Calculated properties

Crystal  Space group  System  Theory  Remark  Result  measured
Ni2GeSi  Pmc21  -1.5% biaxial strain in the (001) plane  PBEsol  -  longest distance from Ni to its first shell of neighbours 2.741 Å; strain normal to the (001) plane 1.838 %  -
cubic MnZn4  Im-3m  uniaxially strained by -1% along [001]  PBEsol  not the ground state; doubtful  density of states within about 0.4 eV of the Fermi level 0.756 states/eV per atom  -
TbTe  I4/mmm  -  r²SCAN  not the ground state; doubtful  density of states within about 0.4 eV of the Fermi level 1.283 states/eV per atom  -
cubic Lu2CaS4  Fd-3m  -  MACE-MPA-0 (machine-learned potential)  -  shear modulus (Hill average) 14.70 GPa; Young's modulus (Hill average) 40.79 GPa; elastic constant C11 69.95 GPa; elastic constant C12 55.41 GPa; elastic constant C44 23.49 GPa; Poisson's ratio (Hill average) 0.387  -
hexagonal tungsten carbide  P6_3mc  (0001)-plane biaxial strain: +2%  PBEsol  -  volume 12.6 Å³/atom  unstrained WC (P-6m2): volume 10.38 Å³/atom (300 K, diffraction)
tetragonal NaLaHf2O6  P4/mmm  -  PBEsol+U  -  computed band gap 3.41 eV  -
LaPd2P2  I4/mmm  -  revTPSS  -  computed band gap 0.00 eV  -
rhombohedral Ga3Al2N2As3  R3m  uniaxially strained by -1.5% along [0001]  MACE-MPA-0 (machine-learned potential)  -  energy relative to the unstrained cell 1.850 meV/atom; uniaxial stress, positive in tension -2.164 GPa  -
La2FeScO6  R-3  -  PBE  doubtful  largest spin moment on one atom 0.933 μB  -
Mg4CdZnAs4  Pm  -1% biaxial strain in the (100) plane  HSE06@PBE  -  computed smallest direct gap 1.088 eV  -
tetragonal lead titanate  P4mm  +2% biaxial strain parallel to (001), zero out-of-plane strain  GW (G₀W₀@LDA)  -  computed band gap 3.60 eV  -
In2PAs  P-4m2  +0.75% uniaxial strain along [001]  GFN1-xTB (tight binding)  -  lowest optical phonon at the zone centre (negative if imaginary) 34.07 cm⁻¹  -
rhombohedral Tl3AsS3  R3m  pressure: 1.5 GPa  PBEsol  -  mean electron effective mass 0.25 m_e  -
CsSrAl7Ge  P4mm  -  PET-OMat-S (machine-learned potential)  -  volume 23.6 Å³/atom  -
orthorhombic PtAgCuAl  Pmmm  uniaxially strained by +0.5% along [010]  TPSS  -  density of states within about 0.2 eV of the Fermi level 0.362 states/eV per atom; mean Fermi velocity 7.308 10⁵ m/s  -
orthorhombic Ti2TaVSi4  Pmmm  -  PET-OMAD-S (machine-learned potential)  -  formation energy -0.47 eV/atom  -
SnGeSeTe  Pm  +3.6% shear strain between [100] and [010]  rev-vdW-DF2  -  hole mass (harmonic mean over directions) 0.358 m_e; energy relative to the unstrained cell 4.129 meV/atom; shear stress 1.321 GPa  -
trigonal CdZnSSe  P3m1  -  PBE  -  computed band gap 0.70 eV  Cd0.5Zn0.5S0.5Se0.5 (wurtzite, P63mc): band gap 2.45 eV (film, 300 K, optical transmission)
Sn6SSe2Te3  C2  -  LAK  doubtful: it includes the strain energy of another functional's geometry  formation energy -0.23 eV/atom  -
RuNiCl6  -  sheet, -1% biaxial strain in its plane  RPBE  -  electron affinity 5.71 eV  -
B2 NiZn  -  -  PBE  -  volume 12.0 Å³/atom  volume 12.30 Å³/atom (diffraction)
MoRu3  P-6m2  -1.5% uniaxial strain along [11-20]  PET-OMat-S (machine-learned potential)  -  volume 14.2 Å³/atom  -
orthorhombic ScB2N3  Amm2  with the lattice vectors of AlB2N3  rVV10  -  mean distance to the nearest neighbour 1.477 Å; mean distance from the Sc site to its 3 nearest neighbours 1.876 Å  -
Ge2ZrTiO6  R3m  +2.4% uniaxial strain along [0001], other dimensions held  PBE  -  energy relative to the unstrained cell 2.552 meV/atom; uniaxial stress, positive in tension 2.782 GPa  -